First-principles data

* L12 VPt3: PET-OMat-S (machine-learned potential) volume 15.0 Å³/atom; vs measured: volume = 14.59 Å³/atom (diffraction)
* L12 Fe3Pt, +1.5% biaxial strain in the (111) plane: MEAM (force field) (remark: without LO-TO splitting) top optical phonon 225 cm-1
* wurtzite boron monophosphide, +0.8% uniaxial strain along [11-20]: PET-OMat-S (machine-learned potential) lowest optical phonon at the zone centre (negative if imaginary) 213.5 cm⁻¹
* Na3InI2Cl4 (#2), +1% biaxial strain in the (001) plane: HSE06 calculated smallest direct gap 3.134 eV, energy relative to the unstrained cell 0.490 meV/atom, mean in-plane stress, positive in tension 0.257 GPa